crystal; symmetry; system; theory; remark; result; measured
MgAl2Se2Te2; C2, #5; -; DFT-r2SCAN; doubtful; m_h* (harmonic average over directions) 0.891 mₑ; -
In3GaS4; Cm, #8; (100)-plane biaxial strain: +1%; TPSSh; -; calculated smallest direct gap 1.379 eV; -
Ti4N2O5; I4cm, #108; -; WC; -; electron effective mass 1.04 mₑ; -
Mo2V2C3; R3m, #160; -; MS-PBEl; -; calculated energy band gap 0.00 eV; -
SrPbGe2O6; Fm-3m, #225; +1.5% uniaxial strain parallel to [111]; vdW-DF3-opt2; -; V/N 11.5 Å³/atom; -
Ag3NO3Se; R3c, #161; -; M06-SX; -; calculated smallest direct gap 2.360 eV; -
HfGeS4; I41/a, #88; -; DFT-r2SCAN; -; electron effective mass 0.26 mₑ; -
WAl5; R32, #155; (10-10)-plane biaxial strain: +2%; DFT-HSE06; -; V/N 15.6 Å³/atom; -
Al2B4As3PSb2; Cm; +3% uniaxial strain along [010], other dimensions held; DFT-HSE06; -; "calculated smallest direct gap 0.994 eV; m_h* (harmonic average over directions) 0.260 mₑ; E(ε) − E(0) 9.844 meV atom⁻¹; tension-positive uniaxial stress 5.742 GPa"; -
rock-salt strontium oxide; -; -; DFT-r2SCAN; doubtful; "elastic constant C12 47.95 GPa; Poisson's ratio ν_H in the Hill approximation 0.236; longitudinal wave velocity of the polycrystalline aggregate 5.903 km/s"; C12 = 43.5 GPa (cubic, single crystal, 300 K), Poisson's ratio = 0.235 (isotropic average of measured elastic constants), longitudinal speed of sound = 5.77 km/s (rock salt, polycrystal)
monteponite (cadmium oxide); -; (001)-plane biaxial strain: -1%; PET-MAD-S 1.6 (machine-learned potential); -; V/N 12.9 Å³/atom; unstrained CdO (Fm-3m): volume = 12.94 Å³/atom (diffraction)
CoCu11; C2/m; -; r2SCAN+rVV10; -; V/N 11.3 Å³/atom; -
Sr2MgBi2; Cmc21, #36; -; TASK; -; calculated energy band gap 1.73 eV; -
Zr4Fe7Ge6; Im-3m, #229; (001)-plane biaxial strain: +1.5%; DFT-r2SCAN; -; "density of states N(E) averaged over approximately E_F ± 0.4 eV 0.773 states/eV per atom; spin polarisation near the Fermi level -41.39 %; maximum site-projected spin moment 2.758 μB; E(ε) − E(0) 2.597 meV atom⁻¹; average in-plane normal stress (+ tensile, − compressive) 2.260 GPa"; -
Ga3AlSe2S2; P3m1, #156; -1.2% uniaxial strain parallel to [1-100]; mTASK; -; calculated energy band gap 2.59 eV; -
anti-CdCl2-type diyttrium carbide; -; shear strain of +5.4% between the [0001] and [11-20] directions; DFT-HSE06; -; "density of states N(E) averaged over approximately E_F ± 0.2 eV 0.473 states/eV per atom; average v_F 3.800 10⁵ m/s"; -
Ta3Ru2CN4; P3m1; -; HSE12s; -; density of states N(E) averaged over approximately E_F ± 0.2 eV 0.497 states/eV per atom; -
Sc2CI2; R-3m, #166; initial structure: C2/m; r2SCAN+D3(BJ); -; "m_h* (harmonic average over directions) 0.348 mₑ; relative energy vs. the P-3m1 polymorph 0.57 meV atom⁻¹"; -
Y2InGaAl3N7; Cm, #8; -; DFT-PBEsol; -; V/N 13.1 Å³/atom; -
ErZrCo2; P4/mmm; -; DFT-PBEsol; -; "density of states N(E) averaged over approximately E_F ± 0.2 eV 2.064 states/eV per atom; average v_F 1.067 10⁵ m/s; spin polarisation near the Fermi level -70.81 %; maximum site-projected spin moment 2.566 μB"; -
TaMo2Si3C6; P3m1, #156; -; rSCAN; -; density of states N(E) averaged over approximately E_F ± 0.4 eV 0.300 states/eV per atom; -
Rb2TaSBr5; I4mm; -; PET-OMAD-S (machine-learned potential); -; "elastic constant C44 7.62 GPa; Poisson's ratio ν_H in the Hill approximation 0.286; longitudinal wave velocity of the polycrystalline aggregate 2.192 km/s; transverse sound velocity v_t of the polycrystalline aggregate 1.200 km/s; Θ_D (elastic) 126.4 K"; -
AgH4WNTe4; I-4, #82; -; TASK; -; "threshold energy for strong absorption (10 per micrometer) 1.345 eV; reflectance at 589 nm 27.26 %; RI at 589 nm 2.749; optical constant k at λ = 589 nm 1.031; RI at 193 nm 1.881; optical constant k at λ = 193 nm 0.978"; -
Pb2Ge3Se5; R-3m; -; optB88-vdW; doubtful: it includes the strain energy of another functional's geometry; E_form -0.43 eV per atom; -